Computed values

1. NbN (space group I4<sub>1</sub>md, tetragonal), -2.4% (001) biaxial strain: CHGNet 0.3.0+D3(BJ) (machine-learned potential) V/N 11 Å^3/atom [experiment: unstrained NbN (Fm-3m): volume 10.47 Å³/atom (diffraction)]
2. Al<sub>3</sub>PSb<sub>2</sub> (space group Pmm2, orthorhombic): PET-OMat-S (machine-learned potential) lattice thermal conductivity at 300 K, averaged over x, y and z 17.01 W/(m·K), isotropic average of the lattice thermal conductivity tensor at 300 K in the absence of isotopic disorder 17.26 W/(m·K)
3. Al<sub>4</sub>NPAs<sub>2</sub> (space group I-4, tetragonal): TASK (remark: doubtful) harmonic mean of the directional hole effective masses 1.569 m_0
4. Al<sub>3</sub>PtRu<sub>2</sub> (space group Cmmm, orthorhombic): rSCAN (remark: doubtful: it includes the strain energy of another functional's geometry) formation enthalpy -0.9 eV/atom
5. Al<sub>3</sub>NPAs (space group Imm2, orthorhombic), at a pressure of 10 GPa: r2SCAN-L V/N 16 Å^3/atom
6. Zn<sub>4</sub>OS<sub>3</sub> (space group Pmn2<sub>1</sub>, orthorhombic): DFT-r2SCAN (remark: without LO-TO splitting) maximum zone-center phonon frequency (no LO-TO splitting) 455 cm-1
7. Cd2HgZnS4 (space group R3m), +3% uniaxial strain along [1-100], other dimensions held: DFT-HSE06 theoretical VBM–CBM gap 1.5 eV
8. SnZr<sub>2</sub>Mg (space group P4/mmm, tetragonal): DFT-r2SCAN in-plane ρ<sub>0</sub> × λ (⊥ c) 10.85 10⁻¹⁶ Ω m², ρ<sub>0λ</sub> along c 13.37 10⁻¹⁶ Ω m²